- hexagonal WRh3 [P63/mmc, No. 194]: r2SCAN formation energy from the elements -0.3 eV atom⁻¹
- HfZr4N5 [I4/m]: linear response in r2SCAN electron-phonon coupling constant λ (r2SCAN) 0.84
- monoclinic Cu2CoSiO5 [P21, No. 4]: r2SCAN+U largest atomic magnetic moment 2.60 μB, magnetic polarization J 0.00 T, FM stabilisation energy against the most favourable competing order -23 meV per magnetic atom
- Sc6GeS5 [C2/m]: r2SCAN r2SCAN resistivity of a square wire of width 8 nm at 300 K, including any spin-orbit correction 40.9 μΩ cm, r2SCAN Drude scattering time τ of electrons at 300 K, including any SOC correction 8.0 fs, phonon-limited resistivity at 77 K from the Ziman formula (r2SCAN, including any spin-orbit correction) 2.92 μΩ cm, r2SCAN plasma energy including any spin-orbit correction 4.98 eV, temperature coefficient of the phonon-limited resistivity at 300 K (r2SCAN, with any spin-orbit correction) 0.379 % per K, resistivity along the most resistive direction divided by that along the least resistive (r²SCAN, any spin-orbit correction included) 1.06
- AgAlO2 [P63/mmc], temperature: 300, carriers: electrons, doping: 19: r2SCAN μ_e (AMSET, 300 K, second-best axis) 41 cm² V⁻¹ s⁻¹, fraction of electron scattering due to polar phonons in the pure crystal at 300 K 77 %, electron POP scattering rate at 300 K (undoped crystal) 32.5 per ps, AMSET carrier mobility at an n-type doping level of 10¹⁹ cm⁻³ and T = 300 K 50 cm² V⁻¹ s⁻¹, electrical conductivity σ calculated with AMSET for 10¹⁹ cm⁻³ electron doping at 300 K 80 S/cm, (S²σ)_max along the best-performing axis (n-type, T = 300 K, AMSET) 9.3 μW/(cm K²)
- ZnHf2O5 [Cmcm]: HSE06 optical dielectric constant 3.64, lowest optical phonon frequency ω_opt(Γ) 38 1/cm, ω_max(Γ) with LO–TO splitting 789 1/cm
- Hf3SiN [Cmcm]: r2SCAN, for the best-conducting or the mean polarisation (remark: above a zero of ε1 at 1.48 eV that is too damped to count) lowest plasmon energy for the electric field along the most conductive direction or averaged over directions 19.24 eV
- trigonal MnSb2O6 [P321, No. 150]: r2SCAN+U volume per atom 12 Å3/atom [observed: volume = 11.73 Å³/atom (diffraction)]
- monoclinic VB2O4 [C2/c, No. 15]: r2SCAN+U magnetic moment per atom 0.0 μB per atom
- zinc-blende GaAs [F-43m, No. 216]: r2SCANh theoretical min. direct gap 1.49 eV, theoretical E_gap with SO coupling 1.38 eV, volumetric mass density 5.31 g/cm^3, energy relative to the most stable decomposition products -482 meV/atom [observed: band gap = 1.42 eV (cubic, direct), band gap = 1.42 eV (sphalerite, 298 K), density = 5318 kg/m³ (sphalerite)]
- hexagonal Sc2AsSe(10-10) surface [P63/mmc, No. 194]: r2SCAN WF 3.7 eV
- cubic Ba2ZnTeO6 [Fm-3m, No. 225], gap: own, wavelength: 747, pitch: 336, height: 374: Meep, on r2SCAN zone efficiency of a planar lens at 747 nm 34.9 %